Calculated properties

rev-vdW-DF2 gives a sheet of GaSe (two layers, turned 180°, Se over a deeper Se) an electron affinity of 4.43 eV. WC gives tetragonal TiAuGeSi [P4/nmm, tetragonal] a density of states N(E) averaged over approximately E$_F$ ± 0.4 eV of 0.514 states/eV per atom. optB88-vdW gives AlB2-type yttrium diboride a density of states N(E) averaged over approximately E$_F$ ± 0.4 eV of 0.335 states/eV per atom. r2SCAN+SOC gives rhombohedral TaNb [R-3m, rhombohedral] a density of states N(E) averaged over approximately E$_F$ ± 0.4 eV of 0.875 states/eV per atom. r2SCAN meta-GGA predicts that LaZnAl2Ge [I4mm] has a density of states N(E) averaged over approximately E$_F$ ± 0.4 eV of 0.429 states/eV per atom. DFT (PBEsol) predicts that tetragonal Ca$_2$CuZn$_4$Ge$_3$ [P-4m2, tetragonal] has a heat of formation of -0.34 eV atom⁻¹. DFT-LDA predicts that cubic Mg$_2$YAg [F-43m, cubic] (remark: doubtful: it includes the strain energy of another functional's geometry) has a heat of formation of -0.21 eV atom⁻¹. SCAN gives tetragonal TaFeNi$_2$ [P4/mmm, tetragonal] a total magnetic moment per atom of 0.23 μB per atom. revTPSS gives orthorhombic Sc$_6$SiGeS$_4$ [Pmmm, orthorhombic] ((1,1) superlattice) a density of states N(E) averaged over approximately E$_F$ ± 0.4 eV of 0.317 states/eV per atom. DFT (PBEsol) predicts that rhombohedral Pt$_2$Co$_3$Cu$_3$ [R-3m, rhombohedral] ((2,2) superlattice) has a density ρ of 13.03 g/cm3, a mean nearest-neighbor separation of 2.504 Å, a lattice constant a of 5.148 Å, a cell length c of 25.25 Å, an average distance between Cu and its 12 nearest neighbours of 2.594 Å and an average distance between Co and its 12 nearest neighbours of 2.556 Å. DFT (PBEsol) predicts that orthorhombic LaAuSbBi [Pmm2, orthorhombic] has a heat of formation of -0.74 eV atom⁻¹. DFT (PBEsol) predicts that hexagonal CoNi$_2$InSb [P-6m2, hexagonal] has a lattice constant a of 4.124 Å, a cell length c of 5.120 Å, a density ρ of 9.093 g/cm3, a mean nearest-neighbor separation of 2.461 Å and an average distance between Ni and its 11 nearest neighbours of 2.673 Å. TPSS predicts that tetragonal VFeNi$_2$ [P4/mmm, tetragonal] (remark: doubtful) has a density of states N(E) averaged over approximately E$_F$ ± 0.4 eV of 0.703 states/eV per atom, a spin polarisation near the Fermi level of -81.25 % and a maximum local spin moment of 2.014 μB. SevenNet-0 (machine-learned potential) gives Cr2B [I4/mcm] a cell volume per atom of 9.4 Å3/atom. Experimentally, it has a volume of 9.67 Å³/atom (diffraction). DFT-LDA gives orthorhombic cobalt monosilicide [Pmmn, orthorhombic] a density of states N(E) averaged over approximately E$_F$ ± 0.4 eV of 0.748 states/eV per atom, a spin polarisation near the Fermi level of -1.03 % and a maximum local spin moment of 0.236 μB. DFT (PBEsol) predicts that Ta3FeNi [Cmmm] (1 + 1 superlattice) has an average distance between Fe and its 9 nearest neighbours of 2.603 Å. r2SCAN meta-GGA predicts that cubic Ga$_2$RuIr [Fm-3m, cubic] has a heat of formation of -0.46 eV atom⁻¹. r2SCAN+D3(BJ) predicts that a 2D form of Ni$_3$GaTe$_2$ (bilayer, 180° twist, Te on top of Ga) has a lattice constant a of 3.931 Å, a mean nearest-neighbor separation of 2.444 Å, a vertical distance between the top and bottom atoms of 13.06 Å and a centre-to-centre interlayer spacing of 8.054 Å. DFT (PBEsol) gives rhombohedral HfCoNiSi$_3$ [R3m, rhombohedral] a density of states N(E) averaged over approximately E$_F$ ± 0.4 eV of 0.397 states/eV per atom. vdW-DF predicts that orthorhombic YSi$_3$ [Cmcm, orthorhombic] has a calculated band gap E$_g$ of 0.00 eV. HSE06 hybrid DFT predicts that orthorhombic In$_2$BrCl [Pmmn, orthorhombic] ((2,2) superlattice) has a calculated band gap E$_g$ of 1.60 eV. r2SCAN meta-GGA predicts that tetragonal Ga$_4$PN$_2$Sb [I-4, tetragonal] has a cell volume per atom of 16.9 Å3/atom. MACE-MPA-0 (machine-learned potential) gives Ta4MnP [P4/mcc] a cell volume per atom of 15.9 Å3/atom. PET-OMat-S (machine-learned potential) predicts that trigonal Ti$_2$SeS [P-3m1, trigonal] ((2,2) superlattice) has a cell volume per atom of 16.0 Å3/atom. DFT (PBEsol) predicts that CdHfPd2 [Fm-3m] has a cell volume per atom of 16.9 Å3/atom. PET-MAD-S 1.6 (machine-learned potential) gives NbMo2Al [P4/mmm] a stiffness matrix element C44 of 104.5 GPa, a highest Γ-point phonon frequency of the simulation cell of 335.1 cm^-1, a Voigt-Reuss-Hill Poisson ratio ν$_{VRH}$ of 0.315, a polycrystalline longitudinal sound velocity of 5.769 km/s, a polycrystalline transverse sound velocity of 2.999 km/s and an elastic Debye temperature θ$_D$ of 398.1 K. MS2 gives NaPoS2 [I41/amd] a density of states N(E) averaged over approximately E$_F$ ± 0.4 eV of 0.212 states/eV per atom. MS0 gives post-perovskite MgGeO3 [Cmcm] a cell volume per atom of 9.1 Å3/atom. In the lab, MgGeO3 (C2/c) shows a volume of 10.88 Å³/atom (293 K, diffraction). WC gives tetragonal Ba$_4$GeP [P4/mmm, tetragonal] a calculated band gap E$_g$ of 0.00 eV. AM05 gives tetragonal Y$_2$Co$_3$RuGe$_4$ [P-4m2, tetragonal] a total magnetic moment per atom of 0.06 μB per atom. DFT-LDA predicts that NbIrCo2 [Ama2] (remark: doubtful: it includes the strain energy of another functional's geometry) has a heat of formation of -0.34 eV atom⁻¹. r2SCAN meta-GGA predicts that Hf6MnInBi [P-6] has a cell volume per atom of 21.1 Å3/atom.